Calculated properties

At the r2SCAN meta-GGA level, Mn1 Ni4 Sc1 (space group P6_3mc, #186) shows a mean atomic volume of 12.7 Å^3/atom.
According to r2SCAN meta-GGA, Co8 N1 (space group Fm-3m, #225) has a calculated bandgap energy of 0.00 eV.
According to r2SCAN+D4, H6 I1 P1 Si1 (space group Cmc2_1, #36) has a density of 2.12 g/cm^3.
At the r2SCAN meta-GGA level, Al3 Fe1 Rh4 (space group Im-3m, #229) shows an enthalpy of formation of -0.95 eV/atom.
According to DFT (PBE), Cs4 O8 Sr1 V2 (space group C2, #5) has an enthalpy of formation of -2.35 eV/atom.
At the r2SCAN meta-GGA level, F7 Rh1 Sr1 (space group P-1, #2) shows an energy required to liberate one F2 molecule of 1.28 eV per molecule and a first-step weight loss due to F2 release of 5.9 %.
At the r2SCAN+U level, SrVF6 (space group Fm-3m) (element: K) shows an average K insertion potential of 3.55 V.
At the r2SCAN meta-GGA level, Al1 F7 Th1 (space group P2_1, #4) shows a mean atomic volume of 14.0 Å^3/atom.
At the HSE06 hybrid DFT level, Cd1 Ge1 N2 (space group I-42d, #122) shows a calculated bandgap energy of 2.06 eV.
When Ba2 O4 Si1 (Pnma) is measured, the formation enthalpy is -2297 kJ/mol, or -3.401 eV/atom (298 K, calorimetry). According to DFT (PBE), Ba2 O4 Si1 (space group P-3m1, #164) has an enthalpy of formation of -2.90 eV/atom.
According to r2SCAN meta-GGA, Cs2 F6 K1 Pb1 (space group Fm-3m, #225) has a mean atomic volume of 21.6 Å^3/atom.
At the r2SCAN+U level, K3 Mn1 O4 (space group I-42m, #121) (remark: the crystal is unstable) shows an energy required to liberate one O2 molecule of 3.86 eV per molecule.
According to a Pourbaix diagram (r2SCAN+rVV10, with tabulated energies of ions and oxides), Cd3 Se4 Tl2 (space group Pmc2_1, #26) has a worst-case fractional loss of atoms except O and H by dissolution or volatilisation at pH 7 for potentials from −0.7 to 0.7 V of 100 %, a volume of oxygen-bearing solid products relative to the original volume at the maximum Pourbaix decomposition energy (pH 7, −0.7 to 0.7 V) of 0.0 and a maximum aqueous decomposition free energy ΔG_pbx between −0.7 and 0.7 V at pH 7 of 0.48 eV/atom.
At the DFT (PBE) level, B2 O6 Si1 Sr1 (space group Cc, #9) shows an enthalpy of formation of -2.66 eV/atom.
At the HSE06 hybrid DFT level, F4 Na1 Ni1 (space group Cmc2_1, #36) shows an enthalpy of formation of -2.27 eV/atom.
According to r2SCAN+U, LiFe2TiO6 (space group P1) has a mean atomic volume of 9.9 Å^3/atom.